formula & symmetry & system & experiment & method & cell volume per atom [Å3/atom] \\
\hline
InGaTeSe & P2/m & -0.8% uniaxial strain along [001] & - & r2SCAN & 26 \\
Na6MnCl8 & Fm-3m & - & volume 23.59 Å³/atom (diffraction) & PBEsol & 23 \\
In2Te3 (diindium tritelluride) & P3m1 & - & In2Te3 (F-43m): volume 35.18 Å³/atom (diffraction) & PBE+D3(BJ) & 36 \\
chlorargyrite (silver(I) chloride) & - & - & volume 21.33 Å³/atom (diffraction) & PBE & 22 \\
SnGeO2 & Cmc2_1 & at 4 GPa & - & LDA & 14 \\
γ-trisilicon tetranitride & - & +1.5% biaxial strain in the (001) plane & unstrained Si3N4 (P63/m): volume 10.39 Å³/atom (150 K, diffraction) & r2SCAN & 8 \\
K2NiO2 & I4/mmm & - & volume 20.06 Å³/atom (diffraction) & r2SCAN & 20 \\
PdCo2Si6 & P-3m1 & -1.5% biaxial strain in the (10-10) plane & - & PET-OMAD-S (machine-learned potential) & 13 \\